First-principles data

Crystal	Symmetry	System	Functional	Remark	Result	lab value
monoclinic K$_{2}$ScInO$_{4}$	#10	-	DFT-r2SCAN	-	computed widest gap near the Fermi level 3.595 eV; computed gap between filled and empty levels 3.595 eV	-
orthorhombic Ca$_{2}$SnO$_{4}$	#55	$\mathrm{P_{O}}$ defect (4-fold site), sublattice concentration 1/16	DFT-r2SCAN	doubtful	computed widest gap near the Fermi level 1.157 eV	undoped Ca2SnO4 (Pbam): band gap = 5.05 eV
orthorhombic SnAl$_{4}$O$_{7}$	#31	$\mathrm{P_{O}}$ defect (site 4 of 4), sublattice concentration 1/28	DFT-HSE06	-	computed widest gap near the Fermi level 2.264 eV; computed gap between filled and empty levels 2.264 eV; net spin moment of the cell 1 μB; largest spin moment on one atom 0.428 μB	-
4H-ZnS	-	-	DFT-r2SCAN	-	computed widest gap near the Fermi level 2.741 eV; computed gap between filled and empty levels 2.741 eV	band gap = 3.85 eV (4H)
orthorhombic SbAsS$_{3}$	#62	$\mathrm{Pb_{Sb}}$ defect, sublattice concentration 1/8	DFT (LDA)	doubtful: the cells may differ in a second way, such as a distortion that only some of them made, so their differences needn't come from the stated change	computed widest gap near the Fermi level 1.143 eV; computed gap between filled and empty levels 0.000 eV	SbAsS3 (amorphous): optical gap = 1.87 eV (film, 298 K, indirect allowed Tauc fit, after 532 nm laser illumination, optical transmission)
CuGa2AsSe2	I-4m2	Bi substituting for Se, 1 in 10	DFT-HSE06	doubtful: a hybrid seldom loses a moment, so this one has probably kept a false state from its start	computed widest gap near the Fermi level 0.346 eV; computed gap between filled and empty levels 0.000 eV; net spin moment of the cell 0.000 μB; largest spin moment on one atom 0.000 μB	-
SrGe$_{2}$I$_{6}$	-	neutral $\mathrm{Ge_{I}}$ defect (next to 1 Ge and 2 Sr) in a sheet, supercell of 27 atoms	DFT-HSE06	doubtful	computed widest gap near the Fermi level 1.405 eV	-
ZnTe	F-43m	S substituting for Te, 12.5% S	vdW-DF-cx	-	computed widest gap near the Fermi level 0.759 eV; computed gap between filled and empty levels 0.759 eV	undoped ZnTe (cubic, F-43m): band gap = 2.26 eV (300 K)
monoclinic In$_{5}$P$_{4}$Sb	#8	-	PBE0+SOC	-	computed widest gap near the Fermi level 1.258 eV; computed gap between filled and empty levels 1.258 eV	-
aluminum chloride	-	isolated sheet	r²SCAN+rVV10	-	computed widest gap near the Fermi level 6.295 eV; computed gap between filled and empty levels 6.295 eV	-
BiGaTeO6	P312	Zn substituting for Ga, 1 in 6	DFT-PBEsol	-	computed widest gap near the Fermi level 2.167 eV; computed gap between filled and empty levels 0.000 eV	undoped BiGaTeO6 (P312): band gap = 3.49 eV (298 K, UV-vis diffuse reflectance)
MgCdGe2P4	I-4	-	r²SCAN+rVV10	-	computed widest gap near the Fermi level 1.718 eV; computed gap between filled and empty levels 1.718 eV	-
rhombohedral Ga$_{4}$Al$_{4}$P$_{7}$As	#160	-	DFT-HSE06	-	computed widest gap near the Fermi level 1.751 eV; computed gap between filled and empty levels 1.751 eV	-
trigonal CaH$_{12}$O$_{6}$Cl$_{2}$	#150	$\mathrm{N_{O}}$ defect (3-fold site), sublattice concentration 1/12	DFT-HSE06	-	computed widest gap near the Fermi level 3.804 eV; computed gap between filled and empty levels 3.804 eV; net spin moment of the cell 1 μB	-
LiNbO3-type ZnSnO$_{3}$	#161	$\mathrm{Be_{Sn}}$ defect, sublattice concentration 1/8	PBE0	-	computed widest gap near the Fermi level 2.074 eV; computed gap between filled and empty levels 1.809 eV; net spin moment of the cell 2 μB; largest spin moment on one atom 0.471 μB	undoped ZnSnO3 (R3c): band gap = 3.4 eV
tetragonal HgGa$_{2}$Po$_{4}$	#82	$\mathrm{Pb_{Ga}}$ defect (site 1 of 2), sublattice concentration 1/10	DFT-HSE06	-	computed widest gap near the Fermi level 0.488 eV; computed gap between filled and empty levels 0.000 eV	-
Mg3BN3	P63/mmc	Pd substituting for B, 1 in 8	r²SCAN+rVV10	-	computed widest gap near the Fermi level 1.076 eV; computed gap between filled and empty levels 0.000 eV	-
wurtz-stannite MgCu$_{2}$SiS$_{4}$	-	-	vdW-DF2	-	computed widest gap near the Fermi level 2.088 eV; computed gap between filled and empty levels 2.088 eV	band gap = 3.2 eV (powder, UV/Vis/NIR diffuse reflectance)
chalcopyrite AgGaS$_{2}$	-	-	r²SCAN+SOC	-	computed widest gap near the Fermi level 1.535 eV; computed gap between filled and empty levels 1.535 eV	band gap = 2.7 eV (77 K, photoluminescence excitation)
orthorhombic Ga$_{7}$AlP$_{6}$As$_{2}$	#35	-	DFT-HSE06	-	computed widest gap near the Fermi level 2.071 eV; computed gap between filled and empty levels 2.071 eV	-
monoclinic Ge$_{4}$SSe$_{3}$	#7	$\mathrm{Sb_{Se}}$ defect (site 2 of 3), sublattice concentration 1/12	DFT-HSE06	-	computed widest gap near the Fermi level 0.973 eV; computed gap between filled and empty levels 0.000 eV	GeS0.25Se0.75 (alloy, Pnma): band gap = 1.27 eV (nanostructure, diffuse reflectance)
B3 MgSe	-	$\mathrm{Nb_{Mg}}$ defect, sublattice concentration 1/27	DFT-PBEsol	doubtful: the moment doesn't fit the electron count, so bands are partly filled on this k-mesh	computed widest gap near the Fermi level 1.927 eV; computed gap between filled and empty levels 0.000 eV	undoped MgSe (zincblende, F-43m): band gap = 4.0 eV
CaMnSi2O6	C2/c	V substituting for Si, 1 in 8	DFT-HSE06	not the ground state	computed widest gap near the Fermi level 2.625 eV; computed gap between filled and empty levels 2.625 eV; net spin moment of the cell 21 μB; largest spin moment on one atom 4.399 μB	-
tetragonal Ba$_{3}$Er$_{2}$O$_{5}$Cl$_{2}$	#139	-	DFT-r2SCAN	-	computed widest gap near the Fermi level 2.775 eV; computed gap between filled and empty levels 2.775 eV	-
trigonal In$_{3}$Ga$_{5}$Se$_{8}$	#156	neutral $\mathrm{V_{Ga}}$ defect (site 3 of 5), supercell of 64 atoms	HSEsol	doubtful: the moment doesn't fit the electron count, so bands are partly filled on this k-mesh	computed widest gap near the Fermi level 0.819 eV; computed gap between filled and empty levels 0.000 eV; net spin moment of the cell 0.644 μB; largest spin moment on one atom 0.054 μB	-
LaPO4	P6222	Sn substituting for P, 1 in 6	DD-r²SCANH	doubtful: the run may have ended in a false, metastable or unconverged electronic or spin state	computed widest gap near the Fermi level 5.607 eV; computed gap between filled and empty levels 0.000 eV	undoped LaPO4 (P21/c): band gap = 8.7 eV
cubic ZrRuIrAl	#216	neutral $\mathrm{V_{Al}}$ defect, supercell of 32 atoms	DFT-HSE06	-	computed widest gap near the Fermi level 0.339 eV; computed gap between filled and empty levels 0.000 eV	-
PbGeP2O8	C2/c	neutral Pb-on-P antisite, 48-atom cell	DFT-r2SCAN	-	computed widest gap near the Fermi level 2.366 eV; computed gap between filled and empty levels 0.519 eV	-
chalcopyrite CdSnP$_{2}$	#122	$\mathrm{Ge_{Sn}}$ defect, sublattice concentration 1/10	GAM	-	computed widest gap near the Fermi level 0.770 eV; computed gap between filled and empty levels 0.770 eV	undoped CdSnP2 (chalcopyrite, I-42d): band gap = 1.17 eV (298 K, direct)
monoclinic Ge$_{7}$SSe$_{3}$Te$_{3}$	#8	$\mathrm{Sb_{Ge}}$ defect (site 2 of 7), sublattice concentration 1/28	DFT-r2SCAN	-	computed widest gap near the Fermi level 0.464 eV; computed gap between filled and empty levels 0.000 eV	-
rhombohedral MgHfO$_{3}$	#148	-	M11	-	computed widest gap near the Fermi level 12.32 eV; computed gap between filled and empty levels 12.32 eV	-
rhombohedral CdRhF$_{6}$	#148	neutral $\mathrm{O_{i}}$ defect, supercell of 32 atoms	B3PW91	doubtful	computed widest gap near the Fermi level 2.301 eV	-